* ordered HgSe0.75Te0.25 (space group R3m): PET-OMat-S (machine-learned potential) (remark: without LO-TO splitting) highest-frequency Γ mode without LO–TO splitting 159 cm⁻¹
* Ni5Mo (space group Cmmm): MACE-MPA-0 (machine-learned potential) volume per atom 11.6 A^3/atom
* ordered Cd0.25Hg0.75Te (space group Amm2): DFT (PBEsol) (remark: without LO-TO splitting) highest-frequency Γ mode without LO–TO splitting 145 cm⁻¹
* Ni2In-type CaF2: sX-LDA calculated E_g^dir 8.374 eV; vs measured: CaF2 (fluorite, Fm-3m): smallest direct gap = 11.7 eV (single crystal, Γ15-Γ1 interband transition, above exciton peak, reflection spectra)
* Cs2PtCl2Br2 (space group Pmm2), -2% biaxial strain in the (001) plane: DFT (r2SCAN) static dielectric constant 4.6
* AlZn2Pt (space group Pmmn): SG4 volume per atom 14.1 A^3/atom
* SnPb3O6 (space group R-3), P = 6 GPa: GLLB-SC calculated E_g 2.04 eV
* tetragonal SiS2, +3.38% shear, axes [110] and [001]: SCAN+rVV10 E_strain 3.157 meV per atom, τ 1.375 GPa
* full-Heusler GaCo2Fe, (001) in-plane biaxial strain of +2.4%: HSE03 volume per atom 12.4 A^3/atom; vs measured: unstrained GaCo2Fe (Fm-3m): volume = 11.80 Å³/atom (diffraction)
* GaAl3Mg2O8 (space group R-3m): DFT (PBEsol) calculated E_g 4.42 eV
* GaCdPdBa (space group R3m), -2% strain applied along the [0001] axis: DFT (r2SCAN) (remark: without LO-TO splitting) highest-frequency Γ mode without LO–TO splitting 162 cm⁻¹
* PtSnGe (space group F-43m), keeping the SnCoGe lattice: MS0 mean density of states in a window of roughly ±0.2 eV centred on E_F 0.347 states/eV per atom, average Fermi velocity 7.146 10⁵ m/s
* Al3CuPt2 (space group P4/mmm): optB86b-vdW mean density of states in a window of roughly ±0.4 eV centred on E_F 0.287 states/eV per atom
* HfPtZnCu (space group I-4m2): DFT (PBEsol) bulk modulus 169 GPa
* Bi4Sn2ZnHg (space group I-4): DFT-LDA elastic stiffness c33 56.60 GPa, elastic stiffness c44 21.13 GPa, Poisson's ratio (Hill) 0.333, longitudinal sound speed in the polycrystalline material 2.807 km s⁻¹, polycrystalline shear wave velocity 1.404 km s⁻¹, Debye temperature Θ_D from the average sound velocity 144.0 K
* AlNbO4 (space group P2/c): DFT (PBEsol) bulk modulus 211 GPa
* MgAgBa2 (space group Amm2): LDA+U mean density of states in a window of roughly ±0.2 eV centred on E_F 0.778 states/eV per atom, average Fermi velocity 3.431 10⁵ m/s
* BiSbOS2 (space group Ima2): rev-vdW-DF2 orientationally averaged effective hole mass (harmonic average) 0.498 m₀
* PbHgCu2S2Se2 (space group Fmm2): DFT (r2SCAN) mean density of states in a window of roughly ±0.2 eV centred on E_F 0.258 states/eV per atom
* A15 GaV3, +1.8% shear, axes [110] and [001]: DFT (PBEsol) mean density of states in a window of roughly ±0.2 eV centred on E_F 1.800 states/eV per atom, E_strain 0.247 meV per atom, τ 0.343 GPa
* ZnAg4Sr (space group P-6m2): rMS-RPBEl (remark: doubtful) mean density of states in a window of roughly ±0.4 eV centred on E_F 0.368 states/eV per atom
* TaInSe4 (space group P2/c), -1% strain applied along the [100] axis: DFT (r2SCAN) longest In bond length in the first coordination shell 2.841 Å, mean ε_trans 0.289 %
* zinc blende HgSe (space group F-43m), (111) in-plane biaxial strain of -2%: SCAN volume per atom 28.5 A^3/atom; vs measured: unstrained HgSe (F-43m): volume = 28.07 Å³/atom (diffraction)
* Pd2PtMg (space group P4/mmm): SOGGA11 basal-plane ρλ 7.641 10⁻¹⁶ Ω m², c-axis resistivity–mean free path product 6.372 10⁻¹⁶ Ω m², Poisson's ratio (Hill) 0.335, longitudinal sound speed in the polycrystalline material 4.301 km s⁻¹, polycrystalline shear wave velocity 2.143 km s⁻¹, Debye temperature Θ_D from the average sound velocity 287.4 K